DFT results

Compound, Space group, System, Theory, Remark, Result, experiment
Ni-Pd compound Ni5Pd3, No. 139, under biaxial strain of +1% in the (001) plane, MACE-MPA-0 (machine-learned potential), -, energy relative to the unstrained structure 1.481 meV atom⁻¹; avg. in-plane stress (+ = tension) 1.813 GPa, -
cobalt palladium boride (Co3PdB2), No. 42, "AFM, alternating (100) planes", RPBE, -, total magnetic moment per atom 0.00 μB per atom, -
Ba6VSiO10, No. 121, -, PBEsol, -, total magnetic moment per atom 0.06 μB per atom, -
wurtzite ZnS, No. 186, -, PET-OMAD-S (machine-learned potential), without LO-TO splitting, highest Γ-point phonon frequency 337 cm-1, ZnS (F-43m): highest zone-centre phonon 276.9 cm⁻¹ (inelastic neutron scattering at room temperature)
strontium vanadium manganese oxide (Sr3VMnO8), No. 160, -, SCAN, -, maximum local spin moment 1.640 Bohr magnetons, -
CaCu5-type YCo5, -, under biaxial strain of -1.5% in the (0001) plane, PBEsol, -, atomic volume 12.9 Å^3/atom, unstrained YCo5 (P6/mmm): volume 13.88 Å³/atom (diffraction)
magnesium zinc oxide (MgZnO2), No. 156, pressurized to 5 GPa, PBEsol, -, atomic volume 11.4 Å^3/atom, -
Ge3HfO8, No. 71, -0.75% strain applied along the [010] axis, PBE, -, calculated minimum direct band gap 1.758 eV, -